- C16 Zr<sub>2</sub>Fe, (101) facet, 4.2 Å film: BLYP calculated energy gap 0.0 eV [lab value: bulk Zr2Fe (I4/mcm): band gap 0 eV (a metal, no gap)]